Calculated properties

formula	space group	case	theory	remark	result	measured
Fe2O14P4Sr	No. 2	+1.5% biaxial strain in the (001) plane	DFT (PBEsol)	not the ground state	lattice constant a 4.890 Å; lattice constant b 7.253 Å; lattice constant c 7.763 Å; density 3.461 g/cm³; mean distance to the nearest neighbour 1.622 Å; shortest distance from Fe to its first shell of neighbours 1.943 Å	Fe2O14P4Sr (P-1): a = 4.795, b = 7.108, c = 7.83 Å (diffraction, on the paper's own axes)
α-cesium lead bromide	-	-	DFT (PBE)	-	lattice constant a 6.010 Å; density 4.435 g/cm³; mean distance to the nearest neighbour 3.254 Å	a = 5.874 Å (cubic perovskite); CsPbBr3 (orthorhombic, Pnma): density = 4.87 g/cm³ (300 K)
KNaO	No. 216	at 15 GPa	DFT (PBE)	-	lattice constant a 5.609 Å; density 2.940 g/cm³; mean distance to the nearest neighbour 2.429 Å; shortest distance from Na to its first shell of neighbours 2.429 Å; longest distance from Na to its first shell of neighbours 2.429 Å; change in volume -22.50 %	-
Nb2S8SnZr	No. 156	-	PBE+D3(BJ)	-	lattice constant a 3.494 Å; lattice constant c 22.95 Å; density 4.463 g/cm³; mean distance to the nearest neighbour 2.517 Å	-
WTi3Si4	Pmm2	-1.5% uniaxial strain along [001]	DFT (r2SCAN)	-	lattice constant a 3.034 Å; lattice constant b 8.125 Å; lattice constant c 4.762 Å; density 6.220 g/cm³; mean distance to the nearest neighbour 2.616 Å; shortest distance from Si to its first shell of neighbours 2.594 Å	-
S2SeSn4Te	No. 6	-1.5% biaxial strain in the (001) plane	rev-vdW-DF2	-	lattice constant a 4.500 Å; lattice constant b 4.105 Å; lattice constant c 23.37 Å; density 5.737 g/cm³; mean distance to the nearest neighbour 2.728 Å; shortest distance from Se to its first shell of neighbours 2.764 Å	-
Co6Mg4O13	No. 42	-	PBE+U	-	lattice constant a 12.06 Å; lattice constant b 12.06 Å; lattice constant c 8.540 Å	-
Ca2F6Pb	No. 164	-0.5% biaxial strain in the (11-20) plane	DFT (PBE)	-	lattice constant a 4.005 Å; lattice constant c 9.787 Å; density 4.878 g/cm³; mean distance to the nearest neighbour 2.377 Å; shortest distance from Pb to its first shell of neighbours 2.517 Å; longest distance from Pb to its first shell of neighbours 2.621 Å	-